Simulation summary

- BaSr4O5 (R-3m): HSE calculated direct gap Eg^dir 4.24 eV
- Al4SiC4 (P63mc): HSE calculated direct gap Eg^dir 2.67 eV, density 3.05 g/cm³, E_hull (compound itself excluded from the hull) 51 meV per atom [measured: smallest direct gap 3.2 eV (hexagonal wurtzite-type Al4SiC4, phase modulated spectroscopic ellipsometry), density 3.03 g/cm³ (hexagonal)]
- Cs2Cu2TiSe4 (P42/mcm, #132): HSE calculated direct gap Eg^dir 2.67 eV
- BaMnSe2 (Pnma, #62): HSE calculated direct gap Eg^dir 2.65 eV